| Crystal | Symmetry | Functional | Eg (r2SCAN+SOC) [eV] | experiment |
|---|---|---|---|---|
| PtSeBr2 | P-1 | r²SCAN+SOC | 1.19 | - |
| hexagonal NbScN2 | P6_3/mmc | r²SCAN+SOC | 0.00 | - |
| orthorhombic LiNH3Cl | Cmc2_1 | r²SCAN+SOC | 5.67 | - |
| orthorhombic CuLa2CsSe3S | Cmcm | r²SCAN+SOC | 1.24 | - |
| C12H8ClFN4O7 | P-1 | r²SCAN+SOC | 2.03 | - |
| Mg7Al22O40 | Cm | r²SCAN+SOC | 4.56 | - |
| monoclinic V2SrO6 | C2/c | r²SCAN+SOC | 3.62 | - |
| orthorhombic YRbF4 | Cmcm | r²SCAN+SOC | 7.03 | - |
| cubic Y3NaF10 | Fm-3m | r²SCAN+SOC | 7.25 | - |
| GeSbCl | P2/m | r²SCAN+SOC | 0.85 | - |
| triclinic Zr3HfO8 | P-1 | r²SCAN+SOC | 4.23 | - |
| orthorhombic ScAgSrTe3 | Cmcm | r²SCAN+SOC | 0.47 | - |
| monoclinic C4H16In2N2S7Sb2 | C2/c | r²SCAN+SOC | 3.05 | - |
| AgGa5Se8 | C2 | r²SCAN+SOC | 0.68 | - |
| trigonal Y2O2Se | P-3m1 | r²SCAN+SOC | 2.43 | - |
| orthorhombic Cs3PO3F2 | Fmm2 | r²SCAN+SOC | 5.32 | - |
| tetragonal SnZnAs2 | P-4m2 | r²SCAN+SOC | 0.08 | SnZnAs2 (I-42d): band gap 0.7 eV (polycrystal, thermal gap from Arrhenius slope of high-temperature conductivity) |
| tetragonal Cu2LuLaO2S2 | P4mm | r²SCAN+SOC | 1.70 | - |
| triclinic C34H24N6O10Zn2 | P-1 | r²SCAN+SOC | 2.76 | - |
| orthorhombic C12H14O6 | C222_1 | r²SCAN+SOC | 4.18 | - |
| monoclinic CdCs2PH | P2_1/m | r²SCAN+SOC | 1.91 | - |
| Sr3Lu4O9 | R3 | r²SCAN+SOC | 3.62 | - |
| orthorhombic CrZnCa2N4 | Pmn2_1 | r²SCAN+SOC | 1.18 | - |
| monoclinic K3H2Br3 | C2/m | r²SCAN+SOC | 5.31 | - |
| BaVF7 | P21/m | r²SCAN+SOC | 2.73 | - |
| C15H14O2 | P-1 | r²SCAN+SOC | 2.55 | - |
| orthorhombic AlInBa2Se5 | Cmc2_1 | r²SCAN+SOC | 1.53 | - |
| monoclinic Mg2B2O5 | P2_1/c | r²SCAN+SOC | 6.07 | - |
| Na2CuAsS4 | I-4 | r²SCAN+SOC | 1.57 | - |
| tetragonal CuLi2SbS4 | I-42m | r²SCAN+SOC | 1.04 | - |
| tetragonal Sr8Sb4OF2 | I4/mmm | r²SCAN+SOC | 1.16 | - |
| rhombohedral Sc3O7As | R3m | r²SCAN+SOC | 5.02 | - |